With r²SCAN, we obtain for Zr2Ag (space group I4/mmm) a temperature coefficient of resistance (TCR) at 300 K of 0.35 % per K, a 77 K resistivity of 5.1 μΩ cm, a ρ_wire (8 nm, 300 K, best of three axes) of 42 μΩ cm, a current-weighted average electron MFP ⟨ℓ⟩ at 300 K of 7.2 nm, a Drude lifetime τ_D at T = 300 K of 12 fs and an electronic heat conductivity λ_e at 300 K by the Wiedemann–Franz–Lorenz law of 28 W/(m·K). With r²SCAN, we obtain for LaRuSi2 (space group P21/m) a La-projected mean phonon frequency of 117 cm-1, a Ru-projected mean phonon frequency of 180 cm-1 and a Si-projected mean phonon frequency of 289 cm-1. With r²SCAN+U, we obtain for rutile-type CoF2 an average second-order on-site IFC of Co atoms of 210 N/m and an average second-order on-site IFC of F atoms of 116 N/m. Calculations on valence-band holes in Ca3PbH2 (space group Cmcm, No. 63) with r²SCAN with spin–orbit coupling (remark: The undoped crystal's own electrons and holes change the coefficient by 10 μV/K or more up to 10¹⁸ per cm³ at 300 K, up to 10¹⁹ at 600 K and up to 10²⁰ at 900 K, and the second set's often at heavier doping and lower temperature too. Those values, of which some even have their sign reversed, hang on the gap, and on giving electrons and holes the same relaxation time. r2SCAN usually makes a gap too narrow. HSE06 gives these bands a gap of 0.26 eV) yield a maximum PF/τ at 300 K with a Seebeck coefficient of at least 100 μV/K in magnitude of 3.5 ×10¹⁰ W/(m K² s) and a maximum PF/τ at 600 K with a Seebeck coefficient of at least 100 μV/K in magnitude of 9.0 ×10¹⁰ W/(m K² s). Calculations on mullite-type Bi2Ga4O9 with r²SCAN (remark: has imaginary modes) yield a high-frequency dielectric constant of 4.30, a refraction index of 2.07, an optical anisotropy Δn of 0.060, a reflectance in the transparent region below the gap of 0.122, an electronic contribution to the polarizability of 24.4 Å³ per formula unit and a highest polar longitudinal optical phonon frequency of 877 cm-1. In the lab, it shows a refractive index of 2.089 (at 580 nm, least principal value, prism method). Calculations on Ba3ZnNb2O9 (space group P-3m1, No. 164) (at 600 K) with r²SCAN yield a median mean free path Λ of thermal energy carriers of 4.3 nm, a median phonon group velocity (heat-carrying modes) of 2.7 km/s and a τ_median of heat-conducting phonons of 1.9 ps. With r²SCAN, we obtain for CaPtF6 (space group P-31c) a frequency of the highest phonon mode of 648 cm-1, an ω_LO,max at Γ of 648 cm-1, a centroid of the phonon DOS of 291 cm-1, a T_D derived from the average phonon frequency of 559 K, a largest phonon DOS gap of 211 cm-1 and a zero-point energy (ZPE) of 54.2 meV atom⁻¹. With r²SCAN and r²SCAN+rVV10, we obtain for Nb3SBr7 (space group P3m1) (remark: signs depend on the cell's orientation) a Pockels tensor component r33 of 25.1 pm/V, a Pockels tensor component r51 of -3.34 pm/V, a Pockels tensor component r13 of -2.26 pm/V and a Pockels tensor component r22 of -0.15 pm/V.